{"formula": "GaAlAsSb", "sg": "R3m", "case": "+0.5% uniaxial strain along [0001]", "xc": "HSE06@PBE", "computed min. direct gap [eV]": 1.023}
{"formula": "monoclinic ZrLi2O3", "case": "(001) plane strained biaxially by +3%, remaining dimensions unchanged", "xc": "DFT-PBE", "electron band mass [m0]": 0.82}
{"formula": "hexagonal PtSrSb", "sg": "P-6m2, No. 187", "xc": "DFT-PBEsol", "cell volume per atom [Å³ per atom]": 26}
{"formula": "body-centered cubic Ag", "expt.": "Ag (Fm-3m): density = 10520 kg/m³ (approximate)", "xc": "DFT-PBEsol", "ρ_calc [g/cm^3]": 10.70, "mean nearest-neighbor separation [Å]": 2.791, "cell parameter a [Å]": 3.223, "mean distance between the silver site and the 8 closest atoms [Å]": 2.791}
{"formula": "monoclinic NiCo3Fe", "sg": "Cm, No. 8", "case": "-0.75% (001) biaxial strain", "xc": "EAM (force field)", "cell volume per atom [Å³ per atom]": 11}
{"formula": "tetragonal CoNa5SO2", "sg": "P4/mmm, No. 123", "case": "-0.5% (001) biaxial strain", "xc": "PBE0", "computed bandgap [eV]": 3.2}
{"formula": "orthorhombic W2GeSi3", "sg": "Amm2, No. 38", "xc": "PET-OMAD-S (machine-learned potential)", "cell volume per atom [Å³ per atom]": 14}
{"formula": "paraelectric LiNbO3", "sg": "R-3c", "expt.": "volume = 10.29 Å³/atom (diffraction)", "xc": "MACE-MPA-0 (machine-learned potential)", "cell volume per atom [Å³ per atom]": 11}
{"formula": "WMoPt2", "sg": "Pm", "xc": "PET-MAD-S 1.6 (machine-learned potential)", "G_VRH [GPa]": 115.6, "Hill-averaged Young's modulus [GPa]": 304.0, "Poisson's ratio (Voigt–Reuss–Hill average)": 0.315, "vL (polycrystal) [km s⁻¹]": 4.847, "transverse elastic wave velocity in the polycrystal [km s⁻¹]": 2.521, "elastic Debye temperature θD [K]": 338.4}
{"formula": "orthorhombic WNbO4", "sg": "Cmmm, No. 65", "case": "-2.4% (001) biaxial strain", "xc": "PET-MAD-S 1.6 (machine-learned potential)", "E_strain [meV/atom]": 22.79, "mean in-plane stress σ∥ (positive = tensile) [GPa]": -12.62}
{"formula": "tetragonal InYAg2Te4", "sg": "I-4, No. 82", "xc": "SevenNet-l3i5 (machine-learned potential)", "cell volume per atom [Å³ per atom]": 36}
{"formula": "monoclinic Zn4S3Se", "sg": "Pm, No. 6", "xc": "DFT-PBEsol", "harmonic mean of the directional hole effective masses [m0]": 0.380}
{"formula": "hexagonal Hf2N2S", "sg": "P6_3/mmc, No. 194", "xc": "SevenNet-l3i5 (machine-learned potential)", "heat of formation [eV atom⁻¹]": -1.8}
{"formula": "orthorhombic MoWS6", "sg": "Amm2, No. 38", "xc": "DFT-PBEsol", "remark": "without LO-TO splitting", "ω_max(Γ) [cm-1]": 536}
{"formula": "InBAlN3", "sg": "P3m1", "xc": "DFT-PBEsol", "cell volume per atom [Å³ per atom]": 11}
{"formula": "monoclinic Zn2As2O7", "sg": "C2/m, No. 12", "xc": "HSE06@PBE", "computed min. direct gap [eV]": 3.961}
{"formula": "monoclinic W3GeSi5", "sg": "Cm, No. 8", "case": "-2% (010) biaxial strain", "xc": "DFT-PBEsol", "cell parameter a [Å]": 11.81, "unit-cell edge length b [Å]": 4.590, "unit-cell parameter c [Å]": 4.459, "ρ_calc [g/cm^3]": 10.70, "mean nearest-neighbor separation [Å]": 2.551, "shortest Ge nearest-neighbour distance [Å]": 2.580}
{"formula": "orthorhombic AlFeCo2", "sg": "Cmcm, No. 63", "expt.": "AlFeCo2 (Fm-3m): saturation moment per atom = 1.32 μB (low temperature compared to Tc, SQUID magnetometry)", "xc": "DFT (LDA)", "net magnetization [μ_B/atom]": 1.2}
{"formula": "cubic BaSnO3", "sg": "Pm-3m", "xc": "rSCAN", "minimum optical phonon frequency ω_min at the Γ point (imaginary modes negative) [cm-1]": 136.3}
{"formula": "trigonal AlScP2", "sg": "P3m1, No. 156", "xc": "DFT-PBEsol", "C13 [GPa]": 60.74, "C33 [GPa]": 102.3, "C44 [GPa]": 8.25, "Poisson's ratio (Voigt–Reuss–Hill average)": 0.405, "vL (polycrystal) [km s⁻¹]": 6.194, "transverse elastic wave velocity in the polycrystal [km s⁻¹]": 2.473}
{"formula": "Mg3ZnO4", "sg": "C2/m", "case": "C2/m order with 42% unlike pairs", "xc": "rigid-ion Morse (force field)", "cell volume per atom [Å³ per atom]": 9}
{"formula": "tetragonal Ca4SeTe3", "sg": "P-4m2, No. 115", "xc": "MACE-MPA-0 (machine-learned potential)", "minimum optical phonon frequency ω_min at the Γ point (imaginary modes negative) [cm-1]": 24.33}
{"formula": "trigonal Ga4Te2SeS", "sg": "P3m1, No. 156", "xc": "SevenNet-l3i5+D3(BJ) (machine-learned potential)", "compression modulus [GPa]": 26}
{"formula": "orthorhombic Sn4Na9", "sg": "Cmcm, No. 63", "case": "+3% (001) biaxial strain", "expt.": "unstrained Sn4Na9 (Cmcm): volume = 28.99 Å³/atom (diffraction)", "xc": "DFT-PBEsol", "cell volume per atom [Å³ per atom]": 29}